At the PBE level, TiSbSe2Te2 (space group #6) shows an E_form of -0.49 eV per atom.
At the TPSS level, rock-salt ScN (space group Fm-3m) (+0.5% uniaxial strain along [001]) shows a density of states N(E) averaged over approximately E_F ± 0.2 eV of 0.018 states/eV per atom.
According to PBE, GaScAl2O6 (space group #121) has a hole effective mass m_h* harmonically averaged over directions of 1.387 mₑ.
According to r2SCAN, cadmium chromium sulfide thiospinel has a maximum local spin moment of 2.806 μ_B. Experimentally, CdCr2S4 (Fd-3m) has an ordered moment of 3 μB (normal cubic spinel, single crystal, for Cr, 2 K, SQUID magnetometry).
At the rVV10 level, GeSb2S4 (space group #160) (remark: doubtful: the gap is so narrow that the bands may be inverted) shows a hole effective mass m_h* harmonically averaged over directions of 0.377 mₑ.
At the PBE+rVV10L level, WMoSe2Te2 (space group #156) ((0001) in-plane biaxial strain of -0.5%) shows a calculated band gap of 0.60 eV.
According to PBE, RuPdZnPb (space group #99) ((001) in-plane biaxial strain of -0.8%) has a density of states N(E) averaged over approximately E_F ± 0.2 eV of 0.432 states/eV per atom, an average electron speed at the Fermi level of 4.789 10⁵ m/s and a mean biaxial stress (tension positive) of -1.164 GPa.
At the HSE06 level, an atomically thin sheet of BiSbS3 (remark: doubtful) shows an ionization potential (IP) of 6.52 eV.
According to PET-MAD-S 1.6+D3(BJ) (machine-learned potential), α-PtO2 (space group P-3m1) (+3.6% biaxial strain in the (0001) plane) has an elastic strain energy of 39.79 meV/atom and a mean biaxial stress (tension positive) of 15.56 GPa.
At the PBEsol level, ordered In0.375Al0.625Sb (space group #8) ((010) in-plane biaxial strain of +1%) shows a maximum distance from Sb to its first-shell neighbors of 2.826 angstrom and a strain perpendicular to the (010) plane of -0.644 %.
At the PBE0@PBE level, SnGe7S2Se6 (space group #6) ((001) in-plane biaxial strain of -1.6%) shows a calculated band gap of 1.27 eV.
According to PBE, B2 LiAg has a volume per atom of 15.8 Å³ per atom. Experiment gives it a volume of 15.90 Å³/atom (diffraction).
At the PBE level, TaVS5 (space group #6) shows a mass density of 3.442 g/cm3, a mean nearest-neighbor separation of 2.219 angstrom, a unit cell dimension a of 4.789 angstrom, a lattice parameter b of 4.273 angstrom, a cell length c of 9.246 angstrom and an interaxial angle β in the conventional cell of 90.63 deg.
According to r2SCAN, WPt3 (space group I4/mmm) (-2.25% biaxial strain in the (001) plane, other dimensions held) has a calculated band gap of 0.00 eV.
According to GW (G0W0 from PBE), B1 sodium iodide (at a pressure of 0.5 GPa) has a calculated smallest direct gap of 5.640 eV. When NaI (Fm-3m) at ambient pressure is measured, the band gap is 5.9 eV (at an uncertain temperature).
At the PBE+D3(BJ) level, SnGe2Si3N8 (space group #6) (+2% uniaxial strain parallel to [001]) shows an elastic strain energy of 3.319 meV/atom and a uniaxial stress (tension positive) of 4.513 GPa.
At the PBEsol level, an atomically thin sheet of ordered Sb2Se1.5Te1.5 shows an ionization potential (IP) of 5.17 eV.
At the PBE level, ordered Mg0.75Cd0.25F2 (space group #12) shows an E_form of -3.16 eV per atom.
At the MACE-MPA-0+D3(BJ) (machine-learned potential) level, YLaAl2O6 (space group #164) shows an E_form of -3.36 eV per atom.
At the PBE level, hexagonal Mg2Ni ((11-20) in-plane biaxial strain of +2.4%, no out-of-plane cell relaxation) shows a calculated band gap of 0.00 eV.
According to PET-OMat-S (machine-learned potential), Sn3SiO8 (space group R-3) (-1.5% biaxial strain in the (10-10) plane) has an elastic strain energy of 6.414 meV/atom and a mean biaxial stress (tension positive) of -6.734 GPa.
At the vdW-DF-cx level, ordered W0.5Mo0.5Se2 (space group #51) shows a calculated band gap of 0.76 eV. Measurements on W0.5Mo0.5Se2 (monolayer, P63/mmc) find an optical gap of 1.65 eV (monolayer, 12 K, photoluminescence).
At the r2SCAN level, BaNi2Si2O7 (space group Cmcm) shows a maximum local spin moment of 1.690 μ_B.
At the PBE+D3(BJ) level, LiAgCl2 (space group #166) shows an average electron effective mass of 0.39 mₑ.